DFT results

[PBE] Ba3Ti2SnO9 (Cmmm, orthorhombic), +2% biaxial strain in the (001) plane, other dimensions held (remark: doubtful): directionally averaged hole effective mass (harmonic mean) = 1.278 mₑ, strain-induced change in total energy = 10.92 meV/atom
[PET-MAD-S 1.6 (machine-learned potential)] InTl3C3 (P-6m2, hexagonal) (remark: without LO-TO splitting): ω_max(Γ) = 569 1/cm
[r2SCAN] HfNb2TiSi8 (Cm): E_f = -0.47 eV atom⁻¹
[r2SCAN] tetragonal perovskite SrRuO3 (I4/mcm, tetragonal), +1.2% uniaxial strain along [100]: unit cell dimension c = 7.967 Å, crystallographic density Dx = 6.419 g/cm³, avg. NN distance rNN = 2.105 Å, minimum first-shell distance around Ru = 1.988 Å, longest Ru bond length in the first coordination shell = 1.992 Å, average Poisson strain = -0.359 % [experiment: unstrained SrRuO3 (orthorhombic, Pnma): density 6.484 g/cm³]
[SevenNet-l3i5 (machine-learned potential)] alpha-cristobalite SiO2 (P41212), -1% uniaxial strain along [001]: V/N = 15.2 Å³/atom [experiment: unstrained SiO2 (P41212): volume 14.27 Å³/atom (diffraction)]
[PBEsol] ordered Ba0.5Sr0.5TiO3 (I4mm, tetragonal) (remark: doubtful): directionally averaged hole effective mass (harmonic mean) = 1.162 mₑ
[PBE+D3(BJ)] InGaO3 (R-3, rhombohedral): calculated band gap = 1.44 eV [experiment: InGaO3 (β-Ga2O3 type, C2/m): band gap 3.3 eV (approximate)]
[MACE-MPA-0+D3(BJ) (machine-learned potential)] Na3SbS4 (I-43m): polycrystalline longitudinal sound velocity = 3.715 km/s, vt (polycrystal) = 1.731 km/s, Debye temperature derived from elastic moduli = 206.4 K
[PBE] CrTaSe4 (Cmmm): a-axis lattice constant = 8.542 Å, unit cell dimension b = 8.769 Å, unit cell dimension c = 3.621 Å, crystallographic density Dx = 6.720 g/cm³, avg. NN distance rNN = 2.511 Å
[PET-OMat-S (machine-learned potential)] Ga2Se3 (P6_122, hexagonal): E_f = -0.56 eV atom⁻¹ [experiment: Ga2Se3 (cubic, F-43m): formation enthalpy -408.8 kJ/mol (298 K)]
[PBE] CePtSi2 (Cmcm, orthorhombic), +0.5% biaxial strain in the (100) plane: spin polarization near the Fermi level = 56.22 %, highest spin moment of any atom = 0.363 Bohr magnetons, strain-induced change in total energy = 0.658 meV/atom, average in-plane stress (σxx + σyy)/2 (tensile > 0) = 1.099 GPa [experiment: unstrained CePtSi2 (CeNiGe2-type orthorhombic, Cmcm): ordered moment 0.45 μB (powder, for Ce, 0.3 K, neutron diffraction)]
[PBE] ordered Hf0.75Zr0.25O2 (Pmm2, orthorhombic) (remark: doubtful): directionally averaged hole effective mass (harmonic mean) = 1.250 mₑ
[PBEsol] LiCu2P2 (I4/mmm, tetragonal), +2.4% uniaxial strain along [001], other dimensions held: density of states within about 0.2 eV of the Fermi energy = 0.198 states/eV per atom
[AM05] Cs2AgYI6 (Fm-3m, cubic): GH = 6.27 GPa, modulus of elasticity (Hill average) = 16.88 GPa, c11 = 25.56 GPa, c12 = 14.78 GPa, c44 = 6.93 GPa
[PBE+D3(BJ)] AuIn (Pm-3m, cubic): E_f = -0.08 eV atom⁻¹ [experiment: AuIn (phase not stated): formation enthalpy -10.8 kcal/mol (298.15 K)]
[HSE06] Rb4TiPtBr12 (P-3m1, trigonal), +1.6% biaxial strain in the (0001) plane: calculated band gap = 2.44 eV
[PBEsol] NbMoN2 (P-3m1, trigonal) (remark: without LO-TO splitting): ω_max(Γ) = 612 1/cm
[r2SCAN] ordered Ti0.5Zr0.5N (P4/mmm, tetragonal), at 4 GPa: V/N = 10.8 Å³/atom
[SevenNet-l3i5 (machine-learned potential)] CaH12O6Br2 (P321, trigonal): V/N = 11.2 Å³/atom [experiment: volume 11.04 Å³/atom (diffraction)]
[HSE06@PBE] SrSO3 (P21/m): calculated band gap = 5.92 eV
[r2SCAN+D4] CsCaH3 (Pm-3m, cubic), +2% biaxial strain in the (111) plane: calculated Eg^dir = 3.622 eV
[PW91] LiBaP (P-6m2, hexagonal): calculated band gap = 0.74 eV
[PBE] Hf5CN4 (R-3m), -2.4% biaxial strain in the (0001) plane: density of states within about 0.2 eV of the Fermi energy = 0.262 states/eV per atom, strain-induced change in total energy = 21.71 meV/atom, average in-plane stress (σxx + σyy)/2 (tensile > 0) = -12.44 GPa
[PBE] Cu2SnPAs (P4mm, tetragonal) (remark: doubtful): density of states within about 0.2 eV of the Fermi energy = 0.336 states/eV per atom
[MACE-MPA-0 (machine-learned potential)] wurtzite CdSe (P63mc): V/N = 30.3 Å³/atom [experiment: volume 28.05 Å³/atom (diffraction)]
[PBEsol] ordered Si0.75Ge0.25O2 (C2, monoclinic), +2.25% shear strain between [010] and [001]: calculated Eg^dir = 4.751 eV
[PW91] KAgMnS2 (I-4m2, tetragonal) (remark: not the ground state): net magnetic moment μ = 1.00 Bohr magnetons per atom
[optB88-vdW] GaAlBN3 (P3m1, trigonal): calculated Eg^dir = 3.378 eV
[LDA] ScTaCl8 (P2, monoclinic), +1% biaxial strain in the (001) plane (remark: doubtful: it includes the strain energy of another functional's geometry): strain-induced change in total energy = 4.066 meV/atom
[WC] SnWO5 (Pm, monoclinic): V/N = 13.5 Å³/atom
[r2SCAN] VSn2S6 (P-3m1, trigonal): density of states within about 0.2 eV of the Fermi energy = 0.278 states/eV per atom, spin polarization near the Fermi level = 91.74 %, highest spin moment of any atom = 1.381 Bohr magnetons
[SevenNet-l3i5 (machine-learned potential)] Sn (I-43d, cubic): V/N = 28.3 Å³/atom [experiment: Sn (I41/amd): volume 27.05 Å³/atom (diffraction)]